Computed values

La5Pt2O12 (space group C2/m, No. 12) | DFT-r2SCAN | atomic volume 15.5 Å³/atom
GaGeSe (space group R-3m) | r2SCAN+rVV10 | atomic volume 24.1 Å³/atom
BaCu2S2 (space group I4/mmm) | DFT-r2SCAN | atomic volume 19.1 Å³/atom; vs observed: BaCu2S2 (Pnma): volume = 19.51 Å³/atom (diffraction)
Ca2Ir3O8 (space group R-3m, No. 166) | DFT-r2SCAN | atomic volume 13.0 Å³/atom
BaAgF6 (space group R-3m, No. 166) | DFT-r2SCAN | atomic volume 14.8 Å³/atom
Sr4CoTiO8 (space group Cmmm, No. 65) | r2SCAN+U | atomic volume 13.0 Å³/atom
BaSrZn2O2Se2 (space group P3m1, No. 156) | DFT-r2SCAN | atomic volume 21.8 Å³/atom
SrMn(PO4)2 (space group C2/m) | r2SCAN+U | atomic volume 12.2 Å³/atom